Calculated properties

Mg3CdTe4 (P-43m), uniaxial [111] strain of -1% | HSE | calculated direct band gap 2.657 eV | strain energy per atom 0.547 meV per atom | uniaxial stress (tension positive) -0.487 GPa; vs observed: Mg3CdTe4 (alloy, F-43m): band gap 2.8 eV (film)
BePbSn2Te4 (P2/m) | r²SCAN | formation enthalpy -0.13 eV/atom
KCdSbBrCl5 (P1) | r²SCAN | mass per unit volume 3.083 g cm⁻³ | average nearest-neighbor distance ⟨dNN⟩ 2.715 angstrom | unit-cell parameter a 6.867 angstrom | lattice parameter b 6.881 angstrom | cell parameter along the c axis 6.955 angstrom | mean separation ⟨d⟩ between chlorine and its 2 closest neighbors 2.660 angstrom
TaPdTe3S (P3m1) | rVV10 | mass per unit volume 7.635 g cm⁻³ | average nearest-neighbor distance ⟨dNN⟩ 2.702 angstrom | unit-cell parameter a 3.791 angstrom | cell parameter along the c axis 12.27 angstrom | average of the 6 shortest interatomic distances from the Ta site 2.843 angstrom
Ge7C3 (Imm2) | r2SCAN+rVV10+SOC | formation enthalpy 0.52 eV/atom
AgInTe2 (R3m) | PBEsol+SOC | average DOS within approximately ±0.2 eV of the Fermi level 0.171 states/eV per atom | average vF 2.955 10⁵ m/s
Pd3MgO6 (Cmmm) | r²SCAN | average volume per atom 11.0 Å³/atom
Sc2H2FBr3 (P3m1) | rVV10 (remark: without LO-TO splitting) | maximum zone-center phonon frequency (no LO-TO splitting) 1200 1/cm
Hf3TiO8 (C2/m) | r2SCAN+D3(BJ) | total (electronic + ionic) dielectric constant 63.8
Cs2Na2OAt2 (I4/mmm) | r2SCAN+D3(BJ) | me* 0.27 mₑ
Sc2GaAlN4 (P2/m) | GGA-PBEsol (remark: doubtful) | average ε∞ 8.438 | polarization-averaged long-wavelength refractive index 2.905
CaIrGe2 (R-3m) | MACE-MPA-0 (machine-learned potential) | lowest ω_opt(Γ) (< 0 if imaginary) 71.95 1/cm